Calculated properties

Task: estimate the AM05 result for Ni2Ca (Fd-3m) (on the lattice of CaPd2).
Answer: near-Fermi-level density of states (DOS, window half-width ≈ 0.2 eV) 1.056 states/eV per atom, spin polarization near the Fermi level -29.24 % and largest atomic spin magnetic moment 0.263 μ_B

Task: estimate the SevenNet-l3i5 (machine-learned potential) result for ordered PbZr0.5Ti0.5O3 (P4mm) (+2.4% biaxial strain in the (001) plane).
Answer: average volume per atom 14.3 Å^3/atom

Q: What does DFT (PBE) give for ZrAl2PbO6 (R32)?
A: The reciprocal of the direction-averaged inverse hole effective mass is 1.363 m_e.

Task: estimate the DFT (LDA) result for α-sodium disulfide (P-62m) (at 2 GPa) (remark: doubtful; without LO-TO splitting).
Answer: ω_max(Γ) 480 1/cm
Experimentally, NaS (P63/mmc) at ambient pressure has a highest zone-centre phonon of 450 cm⁻¹ (powder, Raman).

Task: estimate the DFT (PBE) result for ordered IrPtGe0.5Si1.5 (Pm).
Answer: unit-cell edge length a 5.523 Å, b 3.602 Å, cell parameter along the c axis 6.155 Å, ρ 12.63 g cm⁻³, average nearest-neighbor distance 2.426 Å and conventional-cell β 90.19 degrees

Task: estimate the CHGNet 0.3.0 (machine-learned potential) result for ZrN (P63/mmc) (-1.5% biaxial strain in the (0001) plane).
Answer: lowest optical phonon frequency at Γ (imaginary shown as negative) 109.3 1/cm

Q: What does WC give for cubic zirconium dioxide (at 10 GPa)?
A: The reciprocal of the direction-averaged inverse hole effective mass is 0.703 m_e.

Q: What does PET-OMat-S (machine-learned potential) give for MgNi2O3 (P-3m1) (-2% biaxial strain in the (0001) plane)?
A: The average volume per atom is 9.2 Å^3/atom.

Task: estimate the DFT (PBE) result for B8N7P (Pm) (+1.6% uniaxial strain along [010], other dimensions held).
Answer: calculated direct gap E_g,dir 0.743 eV

Task: estimate the LDA (VWN) result for MnCr2Sb3 (P-3m1) (+1% biaxial strain in the (0001) plane).
Answer: magnetic moment 1.30 μB/atom

Q: What does SCAN give for B2 W0.5Mo0.5?
A: The formation energy is -0.02 eV per atom.

Q: What does DFT (PBE) give for NbW2Mo (Pmmm) (-1.5% biaxial strain in the (001) plane)?
A: The unit-cell edge length a is 3.154 Å, the b is 4.448 Å, the cell parameter along the c axis is 4.613 Å, the ρ is 14.28 g cm⁻³, the average nearest-neighbor distance is 2.726 Å and the minimum distance from Nb to its nearest neighbors is 2.726 Å.

Q: What does DFT (PBEsol) give for AlPO4 (I-4) (-1.2% uniaxial strain along [110])?
A: The reciprocal of the direction-averaged inverse hole effective mass is 4.259 m_e, the strain energy is 0.458 meV atom⁻¹ and the longitudinal stress in uniaxial tension (+) or compression (−) is -0.436 GPa.

Q: What does GFN1-xTB (tight binding) give for NbWS2Se2 (P3m1) (-2.4% biaxial strain in the (0001) plane)?
A: The average volume per atom is 16.6 Å^3/atom.

Task: estimate the DFT (LDA) result for ordered Ta0.5Nb0.5W (P2/m).
Answer: calculated E_g 0.00 eV

Q: What does DFT (PBE) give for ordered Ga0.5Al0.5As0.5Sb0.5 (P3m1) (+3.6% uniaxial strain along [1-100], other dimensions held)?
A: The lowest optical phonon frequency at Γ (imaginary shown as negative) is 49.72 1/cm.